Computed values

- Li$_5$AlTe$_4$ [P2$_1$/m]: PBE+D3 formation energy per atom -0.89 eV per atom
- Sr$_3$LaFe$_4$O$_{12}$ [R-3c]: r2SCAN+U formation energy per atom -2.40 eV per atom
- LuFeNi [Imma]: DFT-r2SCAN magnetic moment 0.83 μB/atom
- UCu4In [F-43m]: DFT-PBE ρ 10.24 g/cm3, decomposition energy ΔE$_d$ (compound minus competing phases) 91 meV atom⁻¹, atomization energy per atom 3.70 eV per atom, N(E$_F$) 0.89 per eV per atom
- LaGaGe$_2$ [P-3m1]: DFT-r2SCAN magnetic moment 0.00 μB/atom
- RbCdSb [P6$_3$/mmc]: r2SCAN+rVV10 cell volume per atom 36.3 Å³ per atom
- Na$_2$MoCl$_4$ [P4/mcc]: r2SCAN+U+rVV10 max. atomic moment 2.61 μB, saturation magnetic polarisation J$_s$ 0.00 T, magnetic energy difference ΔE = E$_{other}$ − E$_{FM}$ (lowest-energy other order) -171 meV per magnetic atom
- Si$_2$O$_3$Cl$_2$ [P321]: optB86b-vdW ρ 1.81 g/cm3, decomposition energy ΔE$_d$ (compound minus competing phases) 40 meV atom⁻¹
- AgSbF6 [Fm-3m]: DFT-PBE cell volume per atom 21.3 Å³ per atom; vs observed: AgSbF6 (Ia-3): volume = 14.70 Å³/atom (diffraction)
- NaTlSe2 [R-3m]: HSEsol theoretical bandgap 0.79 eV
- K$_2$MnIrO$_6$ [Fm-3m]: r2SCAN+U formation energy per atom -1.41 eV per atom
- MgCu [Pm-3m]: r2SCAN+rVV10 formation energy per atom -0.04 eV per atom
- bixbyite V$_2$O$_3$: DFT-r2SCAN (remark: the magnetic order is undecided) max. atomic moment 1.65 μB, saturation magnetic polarisation J$_s$ 0.91 T, magnitude of the spin polarisation of the Fermi-level density of states 100 %, magnetic energy difference ΔE = E$_{other}$ − E$_{FM}$ (lowest-energy other order) 3 meV per magnetic atom; vs observed: ordered moment = 0.71 μB (cubic bixbyite, for V, 4 K, neutron powder diffraction)
- Si$_2$I$_2$Br$_3$ [P-1]: r2SCAN+D4 ρ 3.44 g/cm3, decomposition energy ΔE$_d$ (compound minus competing phases) 190 meV atom⁻¹
- Pt$_3$BrCl$_5$ [C2/m]: DFT-HSE06 theoretical direct gap E$_g$^dir 2.81 eV
- YFeSi [P4/nmm], non-spin-polarized: r2SCAN+rVV10 cell volume per atom 17.4 Å³ per atom
- CuGa$_2$PN$_4$ [I-4]: r2SCANh magnetic moment 0.00 μB/atom
- NiWO4 [Cmcm]: r2SCAN+U max. atomic moment 1.71 μB, saturation magnetic polarisation J$_s$ 0.00 T, magnetic energy difference ΔE = E$_{other}$ − E$_{FM}$ (lowest-energy other order) -2 meV per magnetic atom; vs observed: NiWO4 (P2/c): ordered moment = 2.25 μB (for Ni, by neutron diffraction, on a single crystal)
- CoRuO3 [R-3]: r2SCAN+U max. atomic moment 2.47 μB, saturation magnetic polarisation J$_s$ 0.22 T, magnitude of the spin polarisation of the Fermi-level density of states 100 %, magnetic energy difference ΔE = E$_{other}$ − E$_{FM}$ (lowest-energy other order) -111 meV per magnetic atom
- Cs$_2$SnAs$_2$ [Ibam]: r2SCAN+rVV10 cell volume per atom 39.3 Å³ per atom; vs observed: volume = 39.40 Å³/atom (diffraction)
- Cs4Pb4Sn5 [Cm]: DFT-PBE cell volume per atom 48.0 Å³ per atom
- CoSbF$_8$ [P-1]: r2SCAN+U ρ 4.07 g/cm3, decomposition energy ΔE$_d$ (compound minus competing phases) 15 meV atom⁻¹
- CsCr$_2$F$_7$ [Cmcm]: r2SCAN+rVV10 ρ 4.00 g/cm3, decomposition energy ΔE$_d$ (compound minus competing phases) 19 meV atom⁻¹, atomization energy per atom 4.60 eV per atom
- NaCaSbO4 [P2/m], compare: mixture: DFT (LDA) DFT-LDA atomic volume 12.21 Å³ per atom, E$_f$ (LDA) -2.343 eV per atom